DFT results

PET-OMat-S (machine-learned potential) run on tetragonal GaAlZn2Rh8Sc4 in I4/mmm finished: V/N = 15.2 A^3/atom
DFT-r2SCAN run on orthorhombic MnRb2Br4 in Fmmm finished: V/N = 34.5 A^3/atom
MACE-MPA-0 (machine-learned potential) run on tetragonal AlAuTeSe in P4mm, pressurized to 2 GPa finished: V/N = 22.5 A^3/atom
PET-OMAD-S (machine-learned potential) run on orthorhombic Al3Ag in Pmmn finished: V/N = 16.2 A^3/atom
PET-OMat-S (machine-learned potential) run on tetragonal MnMoO4 (manganese molybdate) in P4/nbm (remark: not the ground state) finished: V/N = 11.7 A^3/atom [expt.: MnMoO4 (C2/m): volume = 14.23 Å³/atom (diffraction)]
WC run on LiAg2SbSe4 in P-42m finished: V/N = 33.2 A^3/atom
TM run on ThRhAs in P-43m finished: V/N = 22.0 A^3/atom
SG4 run on rhombohedral Zr2TiV2N5 in R3m, [0001] axis strained uniaxially by -1.5% finished: V/N = 9.9 A^3/atom
PET-OMat-S (machine-learned potential) run on cubic PtW2Ta in Fm-3m finished: V/N = 16.6 A^3/atom
PET-OMat-S (machine-learned potential) run on monoclinic GaY3Se2 in C2/m finished: V/N = 24.8 A^3/atom
DFT-PBEsol run on rhombohedral AlCu3Ni3Rh in R3m finished: V/N = 11.5 A^3/atom
DFT-PBEsol run on FeSbTe in P21/c, +0.75% uniaxial strain along [100] finished: V/N = 19.8 A^3/atom
PET-OMAD-S (machine-learned potential) run on trigonal Al3GaPAs3 in P3m1 finished: V/N = 22.2 A^3/atom
PET-OMat-S (machine-learned potential) run on trigonal Ga2In4N3As3 in P3m1, biaxially strained by +2.25% in the (0001) plane finished: V/N = 21.2 A^3/atom
MACE-MPA-0 (machine-learned potential) run on orthorhombic Ni7Pt5 in C222 finished: V/N = 13.2 A^3/atom
MACE-MPA-0 (machine-learned potential) run on tetragonal Co4FeRe3 in I4/mmm finished: V/N = 12.1 A^3/atom